Simulation summary

* BiB3O6 (bismuth triborate) (Pca2_1, no. 29): HSE theoretical band gap 5.50 eV; vs expt.: BiB3O6 (C2): band gap 4.55 eV (single crystal)